Computed values

| formula | symmetry | case | theory | remark | result | measured |
|---|---|---|---|---|---|---|
| WPt3Ni | - | (010) slab, about 14 Å thick (on the ordered crystal's own axes), with Au for the outermost Pt | optB86b-vdW | - | work function φ 5.41 eV | - |
| NaSrBi | P-62m, #189 | (10-10) slab, 21.6 Å film | LAK | - | ionization potential 3.05 eV | - |
| Hf2RePt | Cmmm, #65 | - | PET-OMat-S (machine-learned potential) | - | K_0 189 GPa | - |
| Ba5Mg | P4/mmm, #123 | - | GGA-PBEsol | - | average volume per atom 52.2 Å3/atom | - |
| Sc4Co2Au | - | (0001) slab, about 14 Å thick (on the ordered crystal's own axes) | HSE06 | - | work function φ 2.78 eV | - |
| ordered Ba0.5Ca0.5 | P4/nmm, #129 | (001) slab, 9.0 Å film | GGA-PBEsol | - | work function φ 2.33 eV | - |
| Ba2CaAl2P4 | C2/m | - | PET-OMat-S+D3(BJ) (machine-learned potential) | - | K_0 51 GPa | - |
| Bi2OS2 | P4/nmm | P substituting for S (1-fold site), 12.5% P | HSE06+D3(BJ) | - | computed width of the largest electronic gap close to E_F 1.085 eV; computed E_gap (HOMO-LUMO) 0.000 eV | Bi2OS2 (P4/nmm): optical gap 0.99 eV (from a Tauc plot that assumes a direct transition, at an unstated temperature, by diffuse reflectance, on a powder) |
| Sr2Pd2Zn3 | C2/m | (010) surface, 10.3 Å film | HSEsol | doubtful: it includes the strain energy of another functional's geometry | specific surface energy 0.96 J m⁻² | - |
| Na2CN2 | C2/m | (100) surface, 14.2 Å film | r2SCAN+D3(BJ) | - | specific surface energy 0.84 J m⁻² | - |
| CsZnInCl6 | P312, #149 | - | GGA-PBEsol | - | lowest zone-center optical phonon frequency (negative if imaginary) 44.26 1/cm | - |
| TaNb11 | P2/m | - | r²SCAN | - | average volume per atom 18.0 Å3/atom | - |
| Pd6NiCu | C2/m | neutral Pd-on-Cu antisite, 32-atom cell | BEEF-vdW | - | near-Fermi-level density of states (DOS, window half-width ≈ 0.4 eV) 1.438 states/eV per atom; spin polarization P close to the Fermi level -31.17 %; net spin magnetic moment per cell 9.433 μ_B; maximum local spin moment 0.924 μ_B | - |
| Pd6Sb2P | P-62m | (10-10) surface, 6.0 Å film | HSEsol | - | computed energy band gap 0.00 eV | - |
| Mg2CdZnTe4 | R3m, #160 | (11-20) slab, 11.2 Å film | mBEEF | - | computed E_g^dir 2.381 eV | - |
| In4Ga2AlP7 | R3m | Hg substituting for In (site 3 of 4), 1 in 12 | GGA-PBEsol | doubtful: it relaxed to a cell whose proportions differ from the given one's by over 8% | energy of substitution 1.27 eV | - |
| ordered InSe0.25S1.75 | Cm, #8 | - | LDA | doubtful: the gap is so narrow that the bands may be inverted | orientationally averaged effective hole mass (harmonic average) 0.531 m0 | - |
| V2Ti2O7 | P-1, #2 | - | HSE06 | - | unit cell dimension a 5.072 Å; b-axis lattice constant 5.232 Å; lattice parameter c 5.311 Å; D_calc 3.874 g/cm3; ⟨d_NN⟩ 1.806 Å; minimum atomic pair distance r_min 1.759 Å | - |
| Nb2IrSi2 | P4/mbm, #127 | - | rMGGAC | - | computed energy band gap 0.00 eV | - |
| Sc5Ti3N8 | R-3m | In substituting for Sc (site 1 of 3), 20% In | HISS | - | near-Fermi-level density of states (DOS, window half-width ≈ 0.4 eV) 0.178 states/eV per atom | - |
| Cd2SPo | I-42d | - | GGA-PBEsol | - | elastic stiffness constant C44 20.29 GPa; polycrystalline Poisson's ratio ν (Hill average) 0.367; longitudinal sound velocity v_l (polycrystalline) 3.190 km/s; polycrystalline transverse sound velocity 1.462 km/s; Debye temperature from elastic constants 157.3 K | - |
| ScTlGeBr6 | P312, #149 | (11-20) slab, 3.5 Å film | HSE06 | - | ⟨d_NN⟩ 2.549 Å; z_max − z_min of the slab's atomic positions 3.324 Å; minimum atomic pair distance r_min 2.422 Å | - |
| alpha2-trititanium aluminide | - | - | SG4 | - | computed E_gap (HOMO-LUMO) 0.000 eV | - |
| MoPt2 | Immm | (100) surface, 8.2 Å film | rev-vdW-DF2 | - | near-Fermi-level density of states (DOS, window half-width ≈ 0.2 eV) 0.800 states/eV per atom | - |